{"compound": "cubic Mg2Ge3O8", "space_group": "P4332", "method": "DFT-HSE06", "computed Eg^dir [eV]": 5.40}
{"compound": "hexagonal C12F12", "space_group": "P63/m", "method": "DFT-HSE06", "computed Eg^dir [eV]": 5.78}
{"compound": "orthorhombic AlSr3As3", "space_group": "Cmce", "method": "DFT-HSE06", "computed Eg^dir [eV]": 1.58, "computed electronic band gap Eg with SOC included [eV]": 1.52}
{"compound": "tetragonal CrO5P", "space_group": "P4/n", "method": "DFT-HSE06", "computed Eg^dir [eV]": 3.41}
{"compound": "tetragonal Sr4As2O", "space_group": "I4/mmm", "method": "DFT-HSE06", "computed Eg^dir [eV]": 1.91, "computed electronic band gap Eg with SOC included [eV]": 1.76}
{"compound": "trigonal SnCsSbTe3", "space_group": "P3m1", "method": "DFT-HSE06", "computed Eg^dir [eV]": 0.93, "computed electronic band gap Eg with SOC included [eV]": 0.53}
{"compound": "Rb2HgSe2", "space_group": "Pbam", "method": "r2SCAN+rVV10", "computed Eg^dir [eV]": 2.12}
{"compound": "Bi3SbSe6", "space_group": "Cm", "method": "DFT-HSE06", "computed Eg^dir [eV]": 0.67}
{"compound": "tetragonal magnesium niobate (MgNb2O6)", "space_group": "P42/mnm", "experimental value": "MgNb2O6 (Pbcn): optical gap 4.2 eV (single crystal, 15 K, optical absorption edge)", "method": "DFT-HSE06", "computed Eg^dir [eV]": 3.62}
{"compound": "orthorhombic NiNd2BaO5", "space_group": "Immm", "method": "r2SCAN+U", "remark": "4f levels left out", "computed Eg^dir [eV]": 2.74, "computed electronic band gap Eg with SOC included [eV]": 2.56}
{"compound": "monoclinic Ti2PbO6", "space_group": "C2/m", "method": "DFT-HSE06", "computed Eg^dir [eV]": 2.70, "computed electronic band gap Eg with SOC included [eV]": 2.38, "ρ [g cm⁻³]": 6.18, "E_hull (compound itself excluded from the hull) [meV per atom]": 33}
{"compound": "monoclinic Gd4Si3S12", "space_group": "P21/c", "method": "DFT-HSE06", "computed Eg^dir [eV]": 3.32}
{"compound": "PbCuAsS3", "space_group": "Pmn21", "experimental value": "band gap 1.31 eV (orthorhombic)", "method": "DFT-HSE06", "computed Eg^dir [eV]": 1.70, "computed electronic band gap Eg with SOC included [eV]": 1.25}
{"compound": "InSbSe", "space_group": "Pm", "method": "DFT-HSE06", "computed Eg^dir [eV]": 1.69, "computed electronic band gap Eg with SOC included [eV]": 1.31}
{"compound": "tetragonal KPN2", "space_group": "I-42d", "method": "DFT-HSE06", "computed Eg^dir [eV]": 5.28}
{"compound": "trigonal SrSi4O9", "space_group": "P321", "method": "DFT-HSE06", "computed Eg^dir [eV]": 6.63}
{"compound": "orthorhombic Sc6Ba5O14", "space_group": "Cmc21", "method": "PBE0", "computed Eg^dir [eV]": 5.81, "computed electronic band gap Eg with SOC included [eV]": 5.80, "ρ [g cm⁻³]": 4.25, "E_hull (compound itself excluded from the hull) [meV per atom]": 101}
{"compound": "tetragonal Sn2CdBeAs4", "space_group": "I-42m", "method": "r2SCAN+rVV10", "computed Eg^dir [eV]": 0.33}
{"compound": "rhombohedral SbSiTe3", "space_group": "R-3", "experimental value": "band gap 0.6 eV (powder, optical absorption edge)", "method": "r2SCAN+rVV10", "computed Eg^dir [eV]": 0.72}
{"compound": "trigonal Sr2H2Te", "space_group": "P-3m1", "method": "DFT-HSE06", "computed Eg^dir [eV]": 2.90, "ρ [g cm⁻³]": 3.99, "E_hull (compound itself excluded from the hull) [meV per atom]": 71}
{"compound": "cubic ZnMg3Te4", "space_group": "P-43m", "method": "HSEsol", "computed Eg^dir [eV]": 2.74, "computed electronic band gap Eg with SOC included [eV]": 2.45, "ρ [g cm⁻³]": 4.24, "E_hull (compound itself excluded from the hull) [meV per atom]": 13}
{"compound": "TiSn3O8", "space_group": "Immm", "method": "HSE06+D3", "computed Eg^dir [eV]": 3.96, "computed electronic band gap Eg with SOC included [eV]": 3.92, "ρ [g cm⁻³]": 6.46, "E_hull (compound itself excluded from the hull) [meV per atom]": 28}
{"compound": "monoclinic zinc phosphorus trisulfide (Zn2P2S6)", "space_group": "C2/m", "method": "DFT-HSE06", "computed Eg^dir [eV]": 3.57}
{"compound": "orthorhombic Cd2MgSe3", "space_group": "Imm2", "method": "DFT-HSE06", "computed Eg^dir [eV]": 2.11, "computed electronic band gap Eg with SOC included [eV]": 1.99, "ρ [g cm⁻³]": 4.80, "E_hull (compound itself excluded from the hull) [meV per atom]": 3}
{"compound": "orthorhombic ZnMg2S3", "space_group": "Cmc21", "method": "DFT-HSE06", "computed Eg^dir [eV]": 4.23}
{"compound": "tetragonal Ruddlesden–Popper Mn2Ca3O7", "experimental value": "Mn2Ca3O7 (Cmc21): band gap 1.29 eV (polycrystal, 295 K, diffuse reflectance)", "method": "DFT-r2SCAN", "computed Eg^dir [eV]": 1.32}
{"compound": "tetragonal SnTiO4", "space_group": "P-421m", "method": "DFT-HSE06", "computed Eg^dir [eV]": 3.53, "computed electronic band gap Eg with SOC included [eV]": 3.53, "ρ [g cm⁻³]": 5.72, "E_hull (compound itself excluded from the hull) [meV per atom]": 52}
{"compound": "tetragonal In2AgAsS2", "space_group": "I-4m2", "method": "DFT-HSE06", "computed Eg^dir [eV]": 0.78, "computed electronic band gap Eg with SOC included [eV]": 0.74}
{"compound": "TlSmW2O8", "space_group": "C2/c", "method": "DFT-HSE06", "remark": "4f levels left out", "computed Eg^dir [eV]": 4.71, "computed electronic band gap Eg with SOC included [eV]": 4.54}
{"compound": "BaMgTe2", "space_group": "Pnma", "method": "DFT-HSE06", "computed Eg^dir [eV]": 1.95}
{"compound": "CdGaPS", "space_group": "Pca21", "method": "DFT-HSE06", "computed Eg^dir [eV]": 2.33, "computed electronic band gap Eg with SOC included [eV]": 2.31}
{"compound": "trigonal GaGeO3", "space_group": "P-31m", "method": "DFT-HSE06", "computed Eg^dir [eV]": 4.03}